LiTi₂O₄ spinel by LAK (remark: the same as without the splitting, since it is a metal in LAK) -> highest phonon frequency as q → 0 including the nonanalytic term 642 cm⁻¹
tetragonal PdPb₂ (space group I4/mcm) by optB88-vdW -> lattice parameter a 7.006 angstrom, unit cell dimension c 5.938 angstrom [expt.: a = 6.849, c = 5.833 Å (CuAl2 type, X-ray diffraction)]
hexagonal cesium manganese bromide (space group P6₃/mmc) by vdW-DF-cx (remark: in its own antiferromagnetic order) -> net spin moment 0.00 μB per atom
orthorhombic AgVO₂(IO₃)₂ (space group Pccn) by HSE06 -> computed direct gap E_g^dir 3.02 eV
BaFeSi4O10 (space group P4/ncc) by rev-vdW-DF2 -> lattice parameter a 7.553 angstrom, unit cell dimension c 16.238 angstrom [expt.: a = 7.495, c = 16.05 Å (gillespite, X-ray diffraction)]
rock-salt SrS (space group Fm-3m) by r2SCANh -> lattice parameter a 6.037 angstrom [expt.: a = 6.019 Å]
cubic beryllium carbide (space group Fm-3m) by HSE06+D3 -> computed direct gap E_g^dir 5.25 eV
wolframite InTaO4 (space group P2/c), on the r2SCAN structure by DD-RSH-CAM with spin-orbit coupling -> computed band gap 6.49 eV
orthorhombic dicalcium cuprate (space group Immm) by HSEsol -> Debye temp. 595 K [expt.: Debye temperature = 521 K (single crystal, calorimetric, heat capacity)]
monoclinic Na₂CdGe₂Se₆ (space group Cc) by revPBE (remark: it relaxed far from the starting structure) -> average volume per atom 33.2 Å³/atom [expt.: volume = 27.11 Å³/atom (296 K, diffraction)]
cubic cesium tin chloride by revPBE -> formation energy per atom -1.43 eV per atom
orthorhombic Rb₄Ge(P₂Se₆)₂ (space group Pca2₁) by AM05 (remark: it relaxed far from the starting structure) -> formation energy per atom -0.56 eV per atom
copper aluminate spinel by MACE-MPA-0 (a learned potential that was trained on PBE), at its own relaxed structure and not DFT's -> average volume per atom 9.7 Å³/atom [expt.: volume = 9.40 Å³/atom (diffraction)]
tetragonal Tl₂CdSnSe₄ (space group I-42m), geometry optimized at the r²SCAN+rVV10 level by LC-ωPBE -> computed direct gap E_g^dir 5.06 eV [expt.: band gap = 1.39 eV (optical)]
CrS (space group C2/c) by optB88-vdW (remark: in its own antiferromagnetic order) -> net spin moment 0.00 μB per atom
trigonal dichromium nitride (space group P-31m) by r2SCAN0 -> Cr spin moment 2.76 μ_B